Simulation summary

Crystal	Symmetry	observed	Theory	Result
YAG (Y₃Al₅O₁₂)	Ia3̄d	formation enthalpy -7177 kJ/mol (298 K, calorimetry)	rev-vdW-DF2	E_f -3.48 eV atom⁻¹
hexagonal LaBr₃	P6₃/m	volume 30.98 Å³/atom (diffraction)	LDA	average volume per atom 29.1 Å³ per atom